Calculated properties

hexagonal CaSb (P6_3/mmc) was studied in r2SCAN, where its volume equals 32.6 Å³ per atom.
Within rVV10, monoclinic Pd3Se4 (C2/m) is found to have a volume of 20.7 Å³ per atom.
Within rVV10, ZnSe (R-3m) is found to have a volume of 23.6 Å³ per atom. Experimentally, ZnSe (F-43m) has a volume of 22.76 Å³/atom (diffraction).
Within PET-OMAD-S (machine-learned potential), hexagonal ScPtZn (P-62m) is found to have a volume of 16.8 Å³ per atom.
Ca2Ag3AuGe2S4Se4 (P2) was studied in r2SCAN, where its volume equals 24.3 Å³ per atom.
tetragonal Rb2CdCl2Br2 (I4/mmm) was studied in PBEsol, where its volume equals 32.5 Å³ per atom.
triclinic SnGeS2SeTe (P1) was studied in rev-vdW-DF2, where its volume equals 24.9 Å³ per atom.
rhombohedral Na2TcI6 (R-3) was studied in rVV10, where its volume equals 34.5 Å³ per atom.
rhombohedral CoNi2Cu5 (R3m) was studied in EAM (force field), where its volume equals 11.5 Å³ per atom.
Within BEEF-vdW, tetragonal VPd (P4/nmm) is found to have a volume of 14.6 Å³ per atom.
Within PBEsol, orthorhombic Zr2Pd2Au (Cmcm) is found to have a volume of 17.8 Å³ per atom.
monoclinic Fe4CoGa (Cm) was studied in PBEsol, where its volume equals 11.3 Å³ per atom.
HfU3N4 (Pm-3m) was studied in HISS (remark: doubtful), where its volume equals 14.4 Å³ per atom.
monoclinic Fe6IrAl (C2/m) was studied in HSE06, where its volume equals 12.9 Å³ per atom.
tetragonal Hf4SnGe (P4/mcc) was studied in PBEsol, where its volume equals 20.2 Å³ per atom.
cubic Mo4CoGaS8 (F-43m) was studied in PET-OMat-S (machine-learned potential), where its volume equals 17.4 Å³ per atom.
Within HSE06, monoclinic BaSrLi2Bi2Te6 (Pm) is found to have a volume of 33.8 Å³ per atom.
Within HSE06, tetragonal Pt2SeS (P4_2) is found to have a volume of 18.4 Å³ per atom.
Within MACE-MPA-0 (machine-learned potential), tetragonal ErSF (P4/nmm) (remark: not the ground state) is found to have a volume of 16.1 Å³ per atom. As measured, it has a volume of 15.94 Å³/atom (diffraction).
monoclinic YInSe3 (Cm) was studied in HSE06+D3, where its volume equals 29.0 Å³ per atom.
Within LDA, monoclinic Bi2Te3 (Cm) is found to have a volume of 33.7 Å³ per atom. When Bi2Te3 (R-3m) is measured, the volume is 33.87 Å³/atom (diffraction).
Within rVV10, cubic MnFe4Ge3 (Im-3m) is found to have a volume of 11.9 Å³ per atom.
Within r2SCAN, Sc2FeAl4Ge2 (I4/mmm) is found to have a volume of 16.9 Å³ per atom.
monoclinic CsHgBrI2 (P2_1/m) was studied in PBEsol, where its volume equals 44.5 Å³ per atom.
Within HSE06, orthorhombic Lu2Te3 (Fddd) is found to have a volume of 33.6 Å³ per atom.
Within LDA, Pb3ZnSTe2Se (Pm) is found to have a volume of 28.7 Å³ per atom.
Within r2SCAN, tetragonal InBi (P4_2/mnm) is found to have a volume of 40.8 Å³ per atom. When InBi (P4/nmm) is measured, the volume is 29.88 Å³/atom (diffraction).
Within PBEsol, tetragonal TaMo (P4mm) is found to have a volume of 16.3 Å³ per atom.
monoclinic Fe5Co4Ge (C2/m) was studied in PBEsol, where its volume equals 11.1 Å³ per atom.
Within OFR2, rhombohedral TaNb (R-3m) is found to have a volume of 18.2 Å³ per atom.
Within rev-vdW-DF2, monoclinic Al3InB4Sb6As2 (Cm) is found to have a volume of 22.9 Å³ per atom.
monoclinic Li2MgSnSe3S (Pc) was studied in PBEsol, where its volume equals 24.7 Å³ per atom.